DFT results

Task: estimate the HSE06 result for cubic perovskite NbNaO₃ (under 4 GPa) (remark: without LO-TO splitting).
Answer: maximum zone-center phonon frequency (no LO-TO splitting) 562 1/cm

Task: estimate the PET-OMat-S (machine-learned potential) result for Ga₄Pd₃CoSr₂ in #115 (remark: doubtful: it relaxed to a cell whose proportions differ from the given one's by over 8%; without LO-TO splitting).
Answer: maximum zone-center phonon frequency (no LO-TO splitting) 232 1/cm

Task: estimate the EAM (force field) result for Al₆Cu₂NiPt in #156 (remark: without LO-TO splitting).
Answer: maximum zone-center phonon frequency (no LO-TO splitting) 323 1/cm

Task: estimate the rVV10 result for Ge2H6O2Se in Cmcm (remark: without LO-TO splitting).
Answer: maximum zone-center phonon frequency (no LO-TO splitting) 2133 1/cm

Q: What does MACE-MPA-0 (machine-learned potential) give for Fe₅Mo in #189 (remark: without LO-TO splitting)?
A: The maximum zone-center phonon frequency (no LO-TO splitting) is 170 1/cm.

Task: estimate the GGA-PBEsol result for Mn₂BeSe₂Te in #156 (remark: not the ground state; without LO-TO splitting).
Answer: maximum zone-center phonon frequency (no LO-TO splitting) 497 1/cm

Q: What does rVV10 give for CSe₂ in #136 (under 3 GPa) (remark: without LO-TO splitting)?
A: The maximum zone-center phonon frequency (no LO-TO splitting) is 1232 1/cm.

Q: What does HSE06 give for InPt₃Sc₄ in #166 (remark: without LO-TO splitting)?
A: The maximum zone-center phonon frequency (no LO-TO splitting) is 252 1/cm.

Q: What does CHGNet 0.3.0+D3(BJ) (machine-learned potential) give for C2H5N7O4 in P21/c (at 0.5 GPa) (remark: doubtful: it relaxed to a cell whose proportions differ from the given one's by over 8%; without LO-TO splitting)?
A: The maximum zone-center phonon frequency (no LO-TO splitting) is 3230 1/cm.

Q: What does MACE-MPA-0 (machine-learned potential) give for InAg₂O₄ in #88 (remark: without LO-TO splitting)?
A: The maximum zone-center phonon frequency (no LO-TO splitting) is 532 1/cm.

Q: What does PET-OMat-S (machine-learned potential) give for Ru₂Ta₃CN₄ in #156 (remark: without LO-TO splitting)?
A: The maximum zone-center phonon frequency (no LO-TO splitting) is 626 1/cm.

Task: estimate the MACE-MPA-0 (machine-learned potential) result for RuV₇ in #229 (remark: without LO-TO splitting).
Answer: maximum zone-center phonon frequency (no LO-TO splitting) 268 1/cm

Task: estimate the MACE-MPA-0 (machine-learned potential) result for Sc₃Te₄ in #220 (remark: without LO-TO splitting).
Answer: maximum zone-center phonon frequency (no LO-TO splitting) 175 1/cm

Q: What does SevenNet-l3i5+D3(BJ) (machine-learned potential) give for Mg2GeO4 in P-3m1 (remark: without LO-TO splitting)?
A: The maximum zone-center phonon frequency (no LO-TO splitting) is 769 1/cm.
Experimentally, Mg2GeO4 (Fd-3m) has a highest zone-centre phonon of 777 cm⁻¹ (powder, Raman).

Q: What does GGA-PBEsol give for PbGeAs₂ in #122 (remark: without LO-TO splitting)?
A: The maximum zone-center phonon frequency (no LO-TO splitting) is 266 1/cm.

Q: What does rVV10+SOC give for SrGe2Te3 in P-3m1 (remark: without LO-TO splitting)?
A: The maximum zone-center phonon frequency (no LO-TO splitting) is 151 1/cm.

Task: estimate the GGA-PBEsol result for MgCd2Sc6Ga3 in C2/m (remark: without LO-TO splitting).
Answer: maximum zone-center phonon frequency (no LO-TO splitting) 326 1/cm

Q: What does MACE-MPA-0 (machine-learned potential) give for ZnRh₅Fe₄ in #123 (remark: without LO-TO splitting)?
A: The maximum zone-center phonon frequency (no LO-TO splitting) is 236 1/cm.

Task: estimate the rVV10 result for C₂H₃N in #14 (under 6 GPa) (remark: without LO-TO splitting).
Answer: maximum zone-center phonon frequency (no LO-TO splitting) 3089 1/cm
In the lab, C2H3N (P21/c) at ambient pressure shows a highest zone-centre phonon of 3000 cm⁻¹ (81 K, infrared transmission).

Task: estimate the MACE-MPA-0 (machine-learned potential) result for ordered ZnPbS₀.₅Se₁.₅ in #156 (remark: without LO-TO splitting).
Answer: maximum zone-center phonon frequency (no LO-TO splitting) 288 1/cm

Q: What does PET-OMat-S (machine-learned potential) give for La4Ni3PtO10 in P-1 (remark: without LO-TO splitting)?
A: The maximum zone-center phonon frequency (no LO-TO splitting) is 620 1/cm.

Task: estimate the GGA-PBEsol result for Sr2Ca3Ni2 in C2/m (remark: without LO-TO splitting).
Answer: maximum zone-center phonon frequency (no LO-TO splitting) 194 1/cm

Q: What does PET-OMat-S (machine-learned potential) give for AlCu₂Pt₂ in #166 (remark: without LO-TO splitting)?
A: The maximum zone-center phonon frequency (no LO-TO splitting) is 316 1/cm.

Task: estimate the HSE06+D3(BJ) result for C₉H₈INO₂S in #2 (under 6 GPa) (remark: doubtful: the cell isn't fully relaxed; without LO-TO splitting).
Answer: maximum zone-center phonon frequency (no LO-TO splitting) 3228 1/cm

Task: estimate the r²SCAN result for La₂SmO₄Cl in #123 (remark: without LO-TO splitting).
Answer: maximum zone-center phonon frequency (no LO-TO splitting) 540 1/cm

Task: estimate the rVV10 result for C₂₈H₂₀N₂O₂S₂ in #14 (under 1 GPa) (remark: without LO-TO splitting).
Answer: maximum zone-center phonon frequency (no LO-TO splitting) 3168 1/cm

Q: What does SevenNet-l3i5 (machine-learned potential) give for Cu₅MgS₅Se in #156 (remark: without LO-TO splitting)?
A: The maximum zone-center phonon frequency (no LO-TO splitting) is 358 1/cm.

Q: What does rVV10 give for C₁₂H₁₄N₄O₆Zn in #2 (under 2 GPa) (remark: without LO-TO splitting)?
A: The maximum zone-center phonon frequency (no LO-TO splitting) is 3267 1/cm.

Q: What does MACE-MPA-0 (machine-learned potential) give for GaCd₂LiTe₄ in #82 (remark: without LO-TO splitting)?
A: The maximum zone-center phonon frequency (no LO-TO splitting) is 310 1/cm.

Task: estimate the HSE06+D3(BJ) result for C₁₈Br₆ in #43 (under 3 GPa) (remark: without LO-TO splitting).
Answer: maximum zone-center phonon frequency (no LO-TO splitting) 2293 1/cm

Task: estimate the GGA-PBEsol result for TiNaSe₄ in #14 (+3% (010) biaxial strain, out-of-plane dimension fixed) (remark: without LO-TO splitting).
Answer: maximum zone-center phonon frequency (no LO-TO splitting) 327 1/cm

Q: What does MACE-MPA-0 (machine-learned potential) give for PbHg₂S₃ in #164 (remark: without LO-TO splitting)?
A: The maximum zone-center phonon frequency (no LO-TO splitting) is 221 1/cm.